| Formula | Space group | Case | Functional | Computed electronic band gap [eV] | measured |
|---|---|---|---|---|---|
| monoclinic ordered Cd₀.₅Zn₀.₅O | Cm, #8 | (010) surface, t_film = 8.6 Å | DFT-PBE | 0.75 | - |
| cubic ordered Sn₀.₅Ge₀.₅ | F4̄3m, #216 | (110) surface, 6.5-Å-thick slab passivated with hydrogen | DFT-PBEsol | 0.91 | - |
| monoclinic K₂TlBi₃S₆ | C2/m, #12 | - | DFT-r2SCAN | 1.39 | - |
| ZrO₂ | - | thin (010)-oriented layer, ≈8 Å thick, Zr → W substitution at the outermost Zr sites | HSE06@PBE | 2.75 | - |
| trigonal SnO₂ | P3₁21, #152 | (0001) surface, t_film = 10.6 Å | HSE06@PBE | 3.30 | bulk SnO2 (P42/mnm): band gap = 3.3 eV (powder, diffuse-reflectance absorption edge) |
| cubic Ca₃NbO₄ | Pm3̄m, #221 | - | DFT-r2SCAN | 0.00 | - |
| orthorhombic Mo₂C | - | - | BLYP | 0.00 | band gap = 0 eV (a metal, no gap) |
| NiS | - | thin (001)-oriented layer, thickness t ≈ 14 Å | DFT (LDA) | 0.00 | - |
| cubic WAu₃ | Fm3̄m, #225 | - | RPBE | 0.00 | - |
| MoO₃-II | - | ultrathin sheet, 2-layer slab | DFT (LDA) | 1.46 | bulk MoO3 (orthorhombic alpha-MoO3, Pnma): band gap = 3.2 eV |
| wurtzite AlN | - | (101̄0) surface, t_film = 10.8 Å | DFT-PBEsol | 2.68 | bulk AlN (hexagonal, P63mc): band gap = 6.28 eV (0 K) |
| orthorhombic Bi₂Se₃ | - | (100) surface, t_film = 17.5 Å | DFT-r2SCAN | 1.22 | bulk Bi2Se3 (phase not stated): band gap = 0.3 eV (approximate value) |